NbAsP in C2/m by PBEsol → bulk modulus 150 GPa
CdZn3O4 in Amm2 by PBEsol → θD from elastic constants 302.2 K
Ag, uniaxial strain ε = -2% along [110] by HSE12s → theoretical band gap Eg 0.0 eV [measured: unstrained Ag (Fm-3m): band gap 0 eV (a metal, no gap)]
In3GaAs2Sb2 in Pmm2 by PET-OMAD-S (machine-learned potential) → bulk modulus 48 GPa
Rb2ZnGeSe4 in I-42m by PET-OMAD-S (machine-learned potential) → E_form -0.8 eV per atom
TaRu3Zn2 in P4/mmm by MACE-MPA-0 (machine-learned potential) → mean atomic volume 15 Å^3/atom
SnSi2 in Imma, at 1 GPa by mBEEF → density of states within about 0.2 eV of the Fermi energy 0.065 states/eV per atom
NOBrF4 in I4cm, at 3 GPa by rVV10 (remark: without LO-TO splitting) → highest optical phonon frequency at Γ 2161 cm^-1
Zr3TaN in Pm-3m by LDA → Poisson's ratio from the Hill-averaged bulk and shear moduli 0.283, speed of sound (longitudinal, polycrystalline) 5.709 km s⁻¹, transverse sound velocity vt of the polycrystalline aggregate 3.140 km s⁻¹, θD from elastic constants 402.9 K
Rb2TeS2 in Cmc2_1, +3% (001) biaxial strain, out-of-plane dimension fixed by B3PW91 → theoretical band gap Eg 2.4 eV
BaAg2Ge2 in I4/mmm by rev-vdW-DF2 → E_form -0.4 eV per atom
BaTiP2O8 in P-3m1 by SOGGA11 → lowest ω_opt(Γ) (< 0 if imaginary) -57.52 cm^-1, average electronic part of the relative permittivity 3.295, isotropically averaged refractive index n(λ → ∞) 1.815, double refraction (ne − no) -0.137
Cs2PbF6 in P-3m1 by LDA → mean atomic volume 18 Å^3/atom
Ru4Al3Sn in Im-3m by LDA → density of states within about 0.4 eV of the Fermi energy 0.692 states/eV per atom
VFeF6 in R-3 by MS-B86bl → theoretical band gap Eg 0.0 eV
MgMn2Au2Sn in Imm2 by r2SCAN+rVV10 (remark: not the ground state) → E_form -0.1 eV per atom
W2InSi3 in P4mm by mBEEF → E_form 0.0 eV per atom
BaNiCu in P-6m2 by PET-OMat-S (machine-learned potential) → bulk modulus 48 GPa
AgAsSe in P-3m1 by PET-MAD-S 1.6 (machine-learned potential) (remark: without LO-TO splitting) → highest optical phonon frequency at Γ 267 cm^-1
TiSe3 in P2_1/m, sheared by +2.4% between the [010] and [100] axes by TM → density of states within about 0.2 eV of the Fermi energy 0.098 states/eV per atom
Mg3ZnSe4 in P4/mmm by HSE06@PBE → theoretical lowest direct bandgap 1.541 eV
CdZnSi2P4 in I-4 by r2SCAN → mean atomic volume 20 Å^3/atom
BaLaPd2P2 in P-3m1, pressurized to 6 GPa by r2SCAN → mean atomic volume 21 Å^3/atom
BGa3P3Sb in P3m1 by PET-MAD-S 1.6 (machine-learned potential) → polycrystalline shear modulus in the Voigt-Reuss-Hill approximation 43.79 GPa, Hill-averaged Young's modulus 111.0 GPa, elastic stiffness constant C11 128.3 GPa, elastic stiffness constant C12 51.40 GPa, elastic stiffness constant C13 41.58 GPa, elastic stiffness constant C33 196.7 GPa
MnFe2In in Fm-3m by SevenNet-0 (machine-learned potential) → E_form 0.2 eV per atom
VRuGa in I4mm by AM05 → mean atomic volume 13 Å^3/atom
TaNb2C3 in P-62c by HSE06 → theoretical band gap Eg 0.0 eV
ZrSn2S3Se3 in P3m1 by HSE06+D3(BJ) → elastic stiffness constant C13 14.61 GPa, elastic stiffness constant C33 44.97 GPa, elastic stiffness constant C44 12.89 GPa, Poisson's ratio from the Hill-averaged bulk and shear moduli 0.239
Zn4SeTe3 in I-42m by r2SCAN → theoretical lowest direct bandgap 1.694 eV
NiAs-type BaO by PET-OMat-S (machine-learned potential) → lowest ω_opt(Γ) (< 0 if imaginary) 78.00 cm^-1
Sr2ScO3Cl in P4/nmm by r2SCAN → mean atomic volume 17 Å^3/atom
MoTeS4 in P2/m by rVV10 (remark: doubtful: it relaxed to a cell whose proportions differ from the given one's by over 8%) → E_form -0.3 eV per atom